How well do first-principles methods describe triclinic H3BO3?

### Cohesive energy
| source | value | notes |
|---|---|---|
| r2SCAN+rVV10 | 4.76 eV/atom | calculated |
| lab | 3057.5 kJ/mol, or 4.527 eV per atom | 298.15 K, enthalpy of atomisation at 298 K |

### Volume
| source | value | notes |
|---|---|---|
| r2SCAN+rVV10 | 8.69 Å³/atom | calculated |
| lab | 9.77 Å³/atom | diffraction |

### Formation energy
| source | value | notes |
|---|---|---|
| r2SCAN+rVV10 | -1.633 eV/atom | calculated |
| lab | -1094 kJ/mol, or -1.62 eV/atom | formation enthalpy |
| lab | -1096.9 kJ/mol, or -1.6241 eV/atom | formation enthalpy, 298 K |
| lab | -1094.3 kJ/mol, or -1.6202 eV/atom | formation enthalpy, triclinic, 298 K |
| lab | -1087.9 kJ/mol, or -1.6108 eV/atom | formation enthalpy, 298 K |